Computed values

Formula; Space group; System; Theory; Remark; Atomic volume [Å³/atom]; observed
silicon carbide; P3m1; external pressure of 1 GPa; GFN1-xTB (tight binding); doubtful: it relaxed to a cell whose proportions differ from the given one's by over 8%; 11.7; SiC (51-layer polytype, R3m) at ambient pressure: volume 10.34 Å³/atom (diffraction)
ordered Sn₀.₇₅Si₀.₂₅S₂; P3̄m1; -; PBE+D3(BJ); -; 21.3; -
Nb3MoS8; Pmm2; +2% uniaxial strain along [001]; GFN1-xTB (tight binding); doubtful: it relaxed to a cell whose proportions differ from the given one's by over 8%; 17.3; -
Mo₃NbS₈; Pmm2; under biaxial strain of -1.2% in the (010) plane; PBE+D3(BJ); -; 17.1; -
TiSc₂SrO₆; P4/mmm; -; DFT-r2SCAN; -; 12.5; -
manganese iodide; C2/m; +3.6% [010] uniaxial strain; rev-vdW-DF2; -; 33.2; -
hcp titanium; -; external pressure of 4 GPa; GFN1-xTB (tight binding); -; 17.8; Ti (P63/mmc) at ambient pressure: volume 17.64 Å³/atom (diffraction)
Ga₂SeTe₂; C2/m; -; PBE+D3(BJ); -; 26.1; -
BiTlCs₂Br₆; P4/mmm; ordering with P4/mmm symmetry, 67% of pairs unlike; PBE+D3(BJ); -; 42.5; -
ordered Cd₀.₇₅Zn₀.₂₅S; P3m1; under biaxial strain of -2.4% in the (0001) plane; DFT (LDA); -; 21.8; -
Sn₅C; P3m1; -; DFT-PBEsol; -; 28.1; -
niobium metal; -; -; rev-vdW-DF2; -; 18.1; volume 17.98 Å³/atom (diffraction)
AlGa₃In₂N₆; Cm; under biaxial strain of +1.5% in the (001) plane; GFN1-xTB (tight binding); -; 14.4; -
zinc-blende CdS; F-43m; +3% biaxial strain in the (001) plane; DFT-PBE; -; 26.4; unstrained CdS (F-43m): volume 24.81 Å³/atom (diffraction)
PdB; Pnma; -; DFT-r2SCAN; doubtful: it relaxed to a cell whose proportions differ from the given one's by over 8%; 10.7; -
NiCoGeSi; Pmm2; +1.6% [001] uniaxial strain; DFT-PBE; doubtful: it relaxed to a cell whose proportions differ from the given one's by over 8%; 12.5; -
MoTaN₂; P6̄m2; -; DFT-PBE; -; 10.6; -
GeSiO4; Fmmm; at 12 GPa; MACE-MPA-0 (machine-learned potential); -; 17.9; -
HgAlO2; R-3m; -; PET-MAD-S 1.6 (machine-learned potential); -; 11.5; -
ordered SnS₁.₅Se₀.₅; Pmc2₁; +2.4% [010] uniaxial strain; SevenNet-l3i5+D3(BJ) (machine-learned potential); -; 24.1; -
Zn4SSe2Te; I-4; +0.75% uniaxial strain along [100]; DFT-PBE; -; 24.1; -
Cu; Fm-3m; -; DFT-PBEsol; -; 11.3; volume 11.83 Å³/atom (diffraction)
Mo2Ru3; R-3m; -2% biaxial strain in the (10-10) plane; optB88-vdW; -; 14.5; -
WMo2ReSe8; Pmm2; -2% biaxial strain in the (010) plane; PBE+D3(BJ); -; 19.0; -
CrLaGe₃; P6₃/mmc; +3% [112̄0] uniaxial strain; DFT-PBE; -; 19.6; unstrained CrLaGe3 (P63/mmc): volume 19.20 Å³/atom (295 K, diffraction)
InGaBi2; R3m; -; DFT-PBE; -; 37.2; -
Pt₃IrSi₄; Pm; -; DFT-PBE; -; 15.1; -
GaSbP2; P-4m2; -; DFT (LDA); -; 23.8; -
ordered KHg₀.₅Zn₀.₅As; P6̄m2; -; DFT-r2SCAN; -; 28.3; -
titania; P4₂/nmc; -; DFT-PBE; -; 10.2; TiO2 (P42/mnm): volume 10.41 Å³/atom (diffraction)
La₂SSe₂; P6̄m2; under biaxial strain of +1.2% in the (101̄0) plane; DFT-r2SCAN; -; 35.3; -
AuCuSn2; R3; -1% biaxial strain in the (0001) plane; RPBE; -; 22.4; -